Computed values

PBEsol run on melilite-type Ba2CdGe2O7, lattice parameters set to Ba2ZnGe2O7 values finished: electron effective mass m* = 0.38 m₀
PET-OMat-S (machine-learned potential) run on ZnV2O4 in I41/amd (remark: doubtful) finished: G_H = 58.19 GPa, modulus of elasticity (Hill average) = 156.2 GPa, isotropic Poisson ratio (VRH) = 0.342, speed of sound (longitudinal, polycrystalline) = 7.054 km s⁻¹, polycrystalline shear wave velocity = 3.454 km s⁻¹, Debye temperature from elastic wave velocities = 515.5 K
PBEsol run on zinc thioindate in Aem2 finished: electron effective mass m* = 0.17 m₀
GLLB-SC run on inverse spinel dicadmium stannate in Imma finished: electron effective mass m* = 0.24 m₀ [experiment: Cd2SnO4 (phase not stated): electron mass 0.11 m_e (film, 4.7e+19 carriers per cm³, degenerate n-type, varies with carrier density)]
PBEsol run on FeCoNi2 in Pmm2 finished: electronic density of states near the Fermi level (within about 0.4 eV) = 0.844 states/eV per atom, spin polarization around the Fermi energy = -46.93 %, max. atomic spin moment m_s = 2.748 μB
MACE-MPA-0 (machine-learned potential) run on CCo2Zn in Fm-3m finished: mean atomic volume = 10.0 A^3/atom
PBE run on As2Ga4PSb in Pm, lattice parameters set to In4PAs2Sb values finished: lowest zone-center optical phonon frequency (negative if imaginary) = 62.87 cm-1
PBE run on PtTaTe4 in P2/m (remark: doubtful: it includes the strain energy of another functional's geometry) finished: heat of formation = -0.22 eV per atom
LAK run on Hf2Zr3O10 in R-3m finished: m_h* (harmonic average over directions) = 0.724 m₀
r²SCAN run on Ba2O6TiV in P4/mmm, under uniaxial strain of +3% in the [001] direction finished: mean lateral strain ε_lat = -0.811 %
optB88-vdW run on CdI2-type platinum(IV) selenide, +0.75% biaxial strain parallel to (0001) finished: mean atomic volume = 21.9 A^3/atom [experiment: unstrained PtSe2 (P-3m1): volume 20.18 Å³/atom (diffraction)]
GFN1-xTB (tight binding) run on 3R-molybdenum(IV) selenide in R3m, -1.5% biaxial strain parallel to (0001) (remark: doubtful: it relaxed to a cell whose proportions differ from the given one's by over 8%) finished: m_h* (harmonic average over directions) = 1.471 m₀, elastic strain energy = 4.466 meV per atom, avg. in-plane stress (+ = tension) = -2.436 GPa [experiment: MoSe2 (phase not stated): hole mass 0.67 m_e (monolayer, spin-resolved, lighter of two spin-split valence bands)]
PET-OMat-S (machine-learned potential) run on NaLi2CuHfSe4 in P-42m (remark: without LO-TO splitting) finished: highest optical phonon frequency at Γ = 355 cm-1
PBE run on NiAs-type molybdenum mononitride in P63/mmc, under uniaxial strain of +4.5% in the [11-20] direction finished: mean atomic volume = 10.4 A^3/atom [experiment: unstrained MoN (P63mc): volume 10.01 Å³/atom (diffraction)]
r²SCAN run on C8HfSi7 in Pm finished: mean atomic volume = 11.0 A^3/atom
MACE-MPA-0 (machine-learned potential) run on VAsBr in Cmmm, at 3 GPa finished: mean atomic volume = 21.8 A^3/atom
r²SCAN run on HfSi2C3 in P3m1 (remark: doubtful: it includes the strain energy of another functional's geometry) finished: heat of formation = 0.42 eV per atom
r2SCAN+D3(BJ) run on ZnCdSnO3 in P4mm finished: mean atomic volume = 15.6 A^3/atom
PBE run on N2OTi2 in Cmc21, under uniaxial strain of -3% in the [100] direction finished: first-shell N bond distance (max.) = 1.926 angstrom, mean lateral strain ε_lat = 1.286 %
PBE run on CuGdLaO4 in I4mm, -0.75% biaxial strain parallel to (001) finished: calculated energy band gap = 0.00 eV [experiment: unstrained CuGdLaO4 (phase not stated): optical gap 1.8 eV (single crystal, in the basal plane, 290 K, charge-transfer gap, taken at optical conductivity peak, reflectivity)]
MACE-MPA-0 (machine-learned potential) run on BiAlO3 in R3m finished: mean atomic volume = 11.7 A^3/atom
TPSS run on Hf3Si3N8 in R3 finished: electron effective mass m* = 1.02 m₀
GFN1-xTB (tight binding) run on 9R copper finished: mean atomic volume = 14.0 A^3/atom [experiment: Cu (Fm-3m): volume 11.81 Å³/atom (diffraction)]
PBE run on HfO6Pb2Ti in I4/m, ε_biax = -2.25% in the (001) plane, all other strains zero finished: calculated lowest direct band-gap energy E_dir = 2.323 eV